DFT results

Formula & Space group & Case & Functional & Remark & Result & experiment \\
\hline
ordered ZnS$_{0.5}$Te$_{0.5}$ (11$\bar{2}$0) surface & R3m, No. 160 & d$_{slab}$ = 8.2 Å & HSE06@PBE & - & ionization energy 6.0 eV & - \\
TiSc$_2$SiO$_7$ & Cm, No. 8 & - & DFT (PBE) & - & lattice constant a 6.465 Å; lattice constant b 8.772 Å; lattice constant c 5.002 Å & - \\
ZrSnS2Se2 & P2/m & sheet, 1 layer & PBE+rVV10L & doubtful & density of states within about 0.2 eV of the Fermi level 0.132 states/eV per atom & - \\
aluminium monoselenide (AlSe) & C2/m, No. 12 & 2D form, 2-layer & r2SCAN+D3(BJ) & - & electron affinity 3.4 eV & - \\
Mo6GaAl & Pm-3 & Zn substituting for Ga, 1 in 4 & DFT (PBE) & doubtful: it includes the strain energy of another functional's geometry & substitution energy 0.7 eV & - \\
silicon(IV) oxide (SiO$_2$) & C222$_1$, No. 20 & (110) surface plane, d$_{slab}$ = 4.3 Å & MACE-MPA-0+D3(BJ) (machine-learned potential) & - & surface energy 0.7 J/m2 & SiO2 (amorphous, fused silica): mean surface energy = 0.3 J/m² (approximate, solid-vapour) \\
bismuth iron oxide (BiFeO$_3$) & R3c, No. 161 & - & DFT (PBEsol) & not the ground state & volume 12 Å³/atom & volume = 12.48 Å³/atom (diffraction) \\
Zr$_6$CN$_5$ & C2/m, No. 12 & - & SevenNet-0 (machine-learned potential) & - & bulk modulus 242 GPa & - \\
yttrium nickel borocarbide (YNi$_2$B$_2$C) & I4/mmm, No. 139 & (100) surface plane, d$_{slab}$ = 3.5 Å & DFT (PBEsol) & - & mean distance to the nearest neighbour 1.797 Å; distance between the film's outermost nuclei 1.948 Å; shortest distance between two atoms 1.471 Å & - \\
pyrite-type palladium diarsenide (001) surface & - & d$_{slab}$ = 11.9 Å & DFT-LDA & - & work function 5.1 eV & - \\
ordered Ta$_{0.5}$Nb$_{0.5}$Bi (010) surface & Imm2, No. 44 & d$_{slab}$ = 3.9 Å & DFT (PBE) & - & surface energy 0.8 J/m2 & - \\
cadmium(II) sulfide (CdS) & Imm2, No. 44 & substitutional As on the S site, 6.25% As doping, +0.75% biaxial strain in the (110) plane & DFT (PBEsol) & - & calculated widest gap near the Fermi level 0.674 eV; calculated gap between filled and empty levels 0.000 eV & undoped CdS (wurtzite, P63mc): band gap = 2.42 eV (at Γ) \\
NiCo$_3$SiGe & Pm, No. 6 & - & MACE-MPA-0 (machine-learned potential) & - & transverse speed of sound in a polycrystal 3.151 km/s; elastic Debye temperature 470.6 K & - \\
ordered Cd$_{0.75}$Hg$_{0.25}$Se$_{0.25}$Te$_{0.75}$ (11$\bar{2}$0) surface & R3m, No. 160 & d$_{slab}$ = 4.5 Å & DFT (PBE) & - & calculated smallest direct gap 2.073 eV & - \\
wurtzite aluminum monophosphide (10$\bar{1}$0) surface & - & d$_{slab}$ = 13.4 Å & r2SCAN meta-GGA & - & ionization energy 6.0 eV & - \\
Zr2SiGeO8 & I-4 & - & PET-MAD-S 1.6 (machine-learned potential) & - & highest zone-centre vibration of the computed cell 838.3 cm⁻¹; energy of mixing from ZrGeO4 and ZrSiO4 in the I41/a structure 4.819 meV/atom & - \\